[PBEsol] AlYN2 [Pm, No. 6]: average volume per atom = 11.7 Å³ per atom
[rigid-ion Morse (force field)] AlScO3 perovskite, (010)-plane biaxial strain: +1.5%: average volume per atom = 9.6 Å³ per atom; vs measured: unstrained AlScO3 (Pnma): volume 9.30 Å³/atom (293 K, diffraction)
[r2SCAN] FeReAs [P-62m, No. 189], under an applied pressure of 10 GPa (remark: doubtful): average volume per atom = 12.6 Å³ per atom
[PET-OMAD-S (machine-learned potential)] Mo3Nb [P2/m, No. 10]: average volume per atom = 15.8 Å³ per atom
[PBE+D3(BJ)] ilmenite-type SnCaO3, under an applied pressure of 3 GPa: average volume per atom = 13.4 Å³ per atom; vs measured: SnCaO3 (R-3) at ambient pressure: volume 13.29 Å³/atom (diffraction)
[PBE] ordered Ge0.25Si0.75O2 [P-4, No. 81]: average volume per atom = 15.6 Å³ per atom
[r2SCAN] MoNbGe2Si2 [Pm, No. 6], (001)-plane biaxial strain: -1.5%: average volume per atom = 15.2 Å³ per atom
[PBE+D3(BJ)] TaMo3S6Se2 [Pm], -1% biaxial strain in the (001) plane: average volume per atom = 17.9 Å³ per atom
[PET-OMAD-S (machine-learned potential)] Al2BiLaO6 [P42/mcm, No. 132], under an applied pressure of 4 GPa: average volume per atom = 10.6 Å³ per atom
[PBEsol] AlGa2In2As5 [R3m, No. 160], 43% unlike-species pairs, R3m ordering: average volume per atom = 24.9 Å³ per atom
[PET-OMAD-S (machine-learned potential)] HfZrTi2O8 [P-4m2], -2.4% biaxial strain in the (110) plane: average volume per atom = 12.4 Å³ per atom
[GFN1-xTB (tight binding)] TiN, (001)-plane biaxial strain: +2.25%: average volume per atom = 9.4 Å³ per atom; vs measured: unstrained TiN (Fm-3m): volume 9.49 Å³/atom (diffraction)
[r2SCAN] SnHf3O8 [I212121, No. 24]: average volume per atom = 13.8 Å³ per atom
[PET-OMAD-S (machine-learned potential)] SnGe4SeTe4 [Cm], -1% biaxial strain in the (010) plane: average volume per atom = 25.9 Å³ per atom
[LDA] ordered In0.2Al0.8Sb [Cm, No. 8]: average volume per atom = 29.7 Å³ per atom
[PBE+D3] Mg3P2 [P-3m1]: average volume per atom = 19.0 Å³ per atom; vs measured: Mg3P2 (Pn-3m): volume 20.75 Å³/atom (diffraction)
[PBE+U] NiCuGe2O6 [C2/c, No. 15]: average volume per atom = 12.3 Å³ per atom
[PBEsol] PtLi2H4 [I4/mmm, No. 139]: average volume per atom = 9.1 Å³ per atom
[PET-MAD-S 1.6 (machine-learned potential)] Ta2LiRbO6 [Amm2, No. 38], (001)-plane biaxial strain: -1%: average volume per atom = 12.6 Å³ per atom
[r2SCAN+rVV10] WSnTe4 [P3m1]: average volume per atom = 29.4 Å³ per atom
[PET-OMat-S (machine-learned potential)] TiO2(B) [C2/m]: average volume per atom = 12.2 Å³ per atom; vs measured: TiO2 (P42/mnm): volume 10.40 Å³/atom (diffraction)
[PBEsol] Sc5GaN6 [P2/m]: average volume per atom = 10.9 Å³ per atom
[PBEsol] TiMoCSn [Pmm2]: average volume per atom = 17.3 Å³ per atom
[PBE] Sn7FeNb10 [P-31m, No. 162]: average volume per atom = 19.2 Å³ per atom
[MACE-MPA-0 (machine-learned potential)] Ta2AsP [Imm2], -0.8% biaxial strain in the (100) plane: average volume per atom = 16.3 Å³ per atom
[SevenNet-l3i5 (machine-learned potential)] W4RuNi [R-3m] (remark: doubtful: it relaxed to a cell whose proportions differ from the given one's by over 8%): average volume per atom = 17.2 Å³ per atom
[PBE] cubic perovskite TiSrO3: average volume per atom = 12.2 Å³ per atom; vs measured: volume 11.91 Å³/atom (diffraction)
[PBE] NbVTl6O8 [Amm2, No. 38], (001)-plane biaxial strain: +1.6%: average volume per atom = 22.1 Å³ per atom
[PBE] FeNaN [P63mc, No. 186], (10-10)-plane biaxial strain: -1%: average volume per atom = 12.7 Å³ per atom
[PBEsol] ZrNi6Si6 [P6/mmm], +0.75% uniaxial strain along [0001]: average volume per atom = 12.1 Å³ per atom
[MACE-MPA-0 (machine-learned potential)] Sn2S3Te [Ima2]: average volume per atom = 26.6 Å³ per atom
[SevenNet-l3i5 (machine-learned potential)] VNbTa2O10 [Pm, No. 6], -1.5% [001] uniaxial strain: average volume per atom = 13.9 Å³ per atom